Cd3F2Br4 (space group I4/mmm) by LDA -> electron effective mass m* 0.25 m_0
willemite-II silicon nitride (space group I-43d, No. 220), C_N defect, 12.5% C doping by PBE -> unit-cell edge length a 6.545 Å, average distance from the impurity site to the 3 nearest atoms 1.828 Å, change in average atomic volume 2.413 %
dhcp aluminum (0001) (space group P6_3/mmc, No. 194), slab thickness = 6.9 Å by r2SCAN (remark: doubtful) -> DOS within ~0.2 eV of EF 0.259 states/eV per atom
Cd2SeTe (space group P3m1), (11-20) surface, 6.7 Å film by PBEsol -> electron affinity 3.91 eV
Al6 As6 Ga1 P1 (space group Imm2, No. 44), neutral Ga_i defect, supercell size: 28 atoms, reference: pure elements by SCAN (remark: doubtful: it includes the strain energy of another functional's geometry) -> defect formation energy 2.87 eV
Cs2SiF6 (space group Fm-3m), neutral Cu interstitial, 36-atom cell by r²SCAN+rVV10 -> calculated largest energy gap near the Fermi level 2.058 eV, calculated gap between the highest occupied and lowest unoccupied levels 1.046 eV
AlCu (space group P4/mmm), (110) surface, 9.8 Å film by PBEsol -> surface energy σ 1.29 J/m^2
Al1 B1 P2 (space group C2/m, No. 12), Ge_P defect (next to 1 B), 12.5% Ge doping by revPBE+D3(BJ) -> DOS within ~0.4 eV of EF 0.079 states/eV per atom
AgAs2 (space group Pnnm) by PBE -> mean atomic volume 23.1 A^3/atom
Al3 As2 P1 (space group P3m1, No. 156) by PBE+D3(BJ) (remark: doubtful: it includes the strain energy of another functional's geometry) -> formation energy per atom -0.46 eV/atom
ordered InSe0.75S0.25 (space group Cm, No. 8), 2D sheet, number of layers: 1 by PBE+D3(BJ) (remark: doubtful) -> ionization potential (IP) 6.05 eV
C5 Hf3 N3 Nb5 (space group Amm2, No. 38) by SCAN (remark: doubtful: it includes the strain energy of another functional's geometry) -> formation energy per atom -1.09 eV/atom
monoclinic hafnium oxide (space group P2_1/c, No. 14), Zr_Hf defect, 1-in-8 replacement by HSE06@PBE -> calculated largest energy gap near the Fermi level 5.837 eV, calculated gap between the highest occupied and lowest unoccupied levels 5.837 eV [experiment: undoped HfO2 (monoclinic, P21/c): band gap 5.31 eV (powder, 300 K, diffuse reflectance)]
Ta2V3CN4 (space group I4/mmm) by r2SCAN -> DOS within ~0.2 eV of EF 0.601 states/eV per atom
Mo1 Nb1 (space group Cmmm, No. 65), neutral V_Nb defect, supercell size: 32 atoms by PBE -> avg. 1NN radial relaxation around the defect (+ outward, − inward) -0.062 Å, largest displacement of a host atom 0.096 Å
Fe3 Re1 (0001) (space group P6_3/mmc, No. 194), slab thickness = 8.1 Å by PBE -> mean nearest-neighbour (NN) spacing 2.464 Å, film thickness (nucleus to nucleus) 6.098 Å, min. internuclear distance 2.438 Å
Nb2 Pt1 Ru1 (space group P4/mmm, No. 123), neutral Nb_Pt defect, supercell size: 32 atoms by r2SCAN -> DOS within ~0.4 eV of EF 0.718 states/eV per atom
Sn5SiGe6 (space group P31m) by PET-OMat-S (machine-learned potential) -> formation energy per atom 0.04 eV/atom
ordered Hf0.25Zr0.75C (space group Pm-3m, No. 221), neutral Zr_Hf defect, supercell size: 32 atoms by PBEsol -> DOS within ~0.4 eV of EF 0.154 states/eV per atom
Al1 Ga1 O3 (space group R3c, No. 161), Si_Ga defect, 1-in-8 replacement by PBE (remark: doubtful: it includes the strain energy of another functional's geometry) -> ΔE_sub 0.62 eV
silver sulfide (Ag2S) (space group Cmcm, No. 63), (100)-oriented surface, slab thickness = 7.0 Å by PBEsol -> surface energy σ 0.47 J/m^2
CsCl-type LiHg (110), slab thickness = 11.5 Å by MACE-MPA-0 (machine-learned potential) -> surface energy σ 0.51 J/m^2
hcp Cu (space group P63/mmc), (0001) surface, 4.1 Å film by PBE -> surface energy σ 1.25 J/m^2 [experiment: Cu (Fm-3m): mean surface energy 1.7 J/m² (solid-vapor)]
cadmium diphosphide (CdP2) (space group I4_122, No. 98) by r2SCAN -> Voigt–Reuss–Hill shear modulus 28.55 GPa, modulus of elasticity (Hill average) 72.58 GPa, elastic stiffness coefficient c11 64.55 GPa, elastic stiffness coefficient c12 45.48 GPa, elastic stiffness coefficient c13 37.63 GPa, elastic stiffness coefficient c33 114.8 GPa